First-principles data

| Formula | Space group | System | Functional | Remark | Result | experiment |
|---|---|---|---|---|---|---|
| Sn$_4$ZrS$_9$Te | #156 | - | HSE03 | - | density of states within about 0.4 eV of the Fermi level 0.128 states/eV per atom | - |
| gamma-gallium monoselenide | #160 | - | TPSSh | - | computed smallest direct gap 1.710 eV | band gap = 2.0 eV |
| AlB2-type zirconium boride | - | - | DFT-LDA | - | density of states within about 0.4 eV of the Fermi level 0.106 states/eV per atom | - |
| AlBN2 | P3m1 | - | BLYP | - | volume 9 Å³/atom | - |
| Mg$_5$S$_2$Se$_2$Te | #160 | - | PET-MAD-S 1.6 (machine-learned potential) | - | bulk modulus 48 GPa | - |
| Cu$_2$InGaTe$_4$ | #121 | ε$_{biax}$ = +1.5% in the (001) plane, all other strains zero | r²SCAN | - | mean distance to the nearest neighbour 2.645 Å; shortest distance from Te to its first shell of neighbours 2.604 Å; longest distance from Te to its first shell of neighbours 2.851 Å | - |
| Bi2O2Se | I4/mmm | +3.6% shear strain between [100] and [001] | GGA-PBEsol | without LO-TO splitting | highest zone-center phonon 435 cm-1 | - |
| Ca2Cu2SbAs | Imma | - | DFT-LDA | - | volume 20 Å³/atom | - |
| scheelite-type scandium orthovanadate | - | -0.75% equibiaxial strain in (001) | GGA-PBEsol | without LO-TO splitting | highest zone-center phonon 830 cm-1 | unstrained ScVO4 (I41/a): highest zone-centre phonon = 826.1 cm⁻¹ (powder, Raman) |
| NaAgCdGeSe$_4$ | #82 | - | rev-vdW-DF2 | doubtful: it includes the strain energy of another functional's geometry | energy of mixing from Na2CdGeSe4 and Ag2CdGeSe4 in the I-4 structure -6.498 meV/atom | - |
| potassium azide | #166 | - | GGA-PBEsol | - | static dielectric constant 5 | KN3 (I4/mcm): static permittivity = 6.9 |
| ordered InAs$_{0.5}$P$_{0.5}$ | #8 | - | rMS-RPBEl | - | volume 28 Å³/atom | - |
| Y$_5$LuN$_6$ | #12 | - | r²SCAN | - | formation energy -2.0 eV/atom | - |
| TiTaPtAl$_3$ | #38 | - | HSE | - | density of states within about 0.2 eV of the Fermi level 0.289 states/eV per atom | - |
| A15 V$_3$Ir | #223 | [001] axis strained uniaxially by -1.5% | SevenNet-0 (machine-learned potential) | - | lowest optical phonon at the zone centre (negative if imaginary) 91.41 cm⁻¹ | - |
| MoSiN$_2$ | #156 | - | GGA-PBEsol | - | volume 10 Å³/atom | - |